DFT results

β-Ti by SevenNet-l3i5 (machine-learned potential) (remark: doubtful: the cell is unstable against strain in DFT) → G_Hill 7.95 GPa, modulus of elasticity (Hill average) 23.25 GPa, single-crystal elastic constant C11 108.8 GPa, single-crystal elastic constant C12 98.29 GPa, single-crystal elastic constant C44 10.49 GPa; vs observed: shear modulus 15.3 GPa (β (bcc), 1273 K, average computed from measured single-crystal constants); Ti (hcp, P63/mmc): Young's modulus 117 GPa
CdZnAl₄O₈ (F4̄3m) by DFT-PBE → G_Hill 79.04 GPa, modulus of elasticity (Hill average) 206.9 GPa, single-crystal elastic constant C11 244.8 GPa, single-crystal elastic constant C12 148.1 GPa, single-crystal elastic constant C44 109.9 GPa
GaAlSe3 (C2/m) by PET-OMat-S (machine-learned potential) → G_Hill 29.42 GPa, modulus of elasticity (Hill average) 74.85 GPa, Poisson's ratio (Hill) 0.272, polycrystalline longitudinal sound velocity 4.421 km s⁻¹, vt (polycrystal) 2.474 km s⁻¹, elastic Debye temperature θD 288.1 K
HfTiSi₂O₈ (I4̄m2) by DFT-PBE → G_Hill 101.7 GPa, modulus of elasticity (Hill average) 262.8 GPa, single-crystal elastic constant C11 374.5 GPa, single-crystal elastic constant C12 69.44 GPa, single-crystal elastic constant C13 149.8 GPa
Fe₂PtNi₅ (Pmmm) by SevenNet-0 (machine-learned potential) → G_Hill 54.03 GPa, modulus of elasticity (Hill average) 147.6 GPa, Poisson's ratio (Hill) 0.365, polycrystalline longitudinal sound velocity 4.877 km s⁻¹, vt (polycrystal) 2.246 km s⁻¹, elastic Debye temperature θD 332.5 K
ZrPt₂NiGe₄ (Pm) by PET-OMat-S (machine-learned potential) → G_Hill 23.55 GPa, modulus of elasticity (Hill average) 66.30 GPa, Poisson's ratio (Hill) 0.408, polycrystalline longitudinal sound velocity 3.872 km s⁻¹, vt (polycrystal) 1.528 km s⁻¹, elastic Debye temperature θD 200.1 K
MgS (Fm3̄m), with the lattice vectors of MgSe by PBE+SOC → G_Hill 29.07 GPa, modulus of elasticity (Hill average) 68.90 GPa, single-crystal elastic constant C11 56.16 GPa, single-crystal elastic constant C12 26.67 GPa, single-crystal elastic constant C44 45.66 GPa
perovskite KMgF₃ (Pm3̄m) by DFT-r2SCAN → G_Hill 53.08 GPa, modulus of elasticity (Hill average) 130.6 GPa, single-crystal elastic constant C11 154.2 GPa, single-crystal elastic constant C12 44.08 GPa, single-crystal elastic constant C44 51.78 GPa; vs observed: shear modulus 48.8 GPa, C11 138.5 GPa (298 K, ultrasonic pulse superposition), C12 43.6 GPa, C44 50 GPa (298 K, ultrasonic pulse superposition)
FeCo₂Pt₄ (R3̄m) by EAM (force field) → G_Hill 65.43 GPa, modulus of elasticity (Hill average) 179.5 GPa, single-crystal elastic constant C11 351.9 GPa, single-crystal elastic constant C12 196.8 GPa, single-crystal elastic constant C13 167.5 GPa, single-crystal elastic constant C33 336.8 GPa
Ag₃Ga₅ (Amm2) by PET-OMat-S (machine-learned potential) → G_Hill 7.47 GPa, modulus of elasticity (Hill average) 21.46 GPa, Poisson's ratio (Hill) 0.436, polycrystalline longitudinal sound velocity 2.932 km s⁻¹, vt (polycrystal) 0.984 km s⁻¹, elastic Debye temperature θD 127.0 K
ScCuOS (Pmm2) by DFT-PBE → G_Hill 47.29 GPa, modulus of elasticity (Hill average) 120.7 GPa, Poisson's ratio (Hill) 0.277, polycrystalline longitudinal sound velocity 5.957 km s⁻¹, vt (polycrystal) 3.311 km s⁻¹
cubic BaTiO₃ by rigid-ion Morse (force field) → G_Hill 87.75 GPa, modulus of elasticity (Hill average) 223.2 GPa, single-crystal elastic constant C11 227.5 GPa, single-crystal elastic constant C12 130.5 GPa, single-crystal elastic constant C44 130.5 GPa; vs observed: Young's modulus 120 GPa (cubic, ceramic, above Tc), C11 214 GPa (cubic), C12 140 GPa (cubic), C44 108 GPa (cubic, single crystal, paraelectric phase); BaTiO3 (tetragonal, P4mm): shear modulus 67 GPa (polycrystal, 293 K, isotropic average from single-crystal data)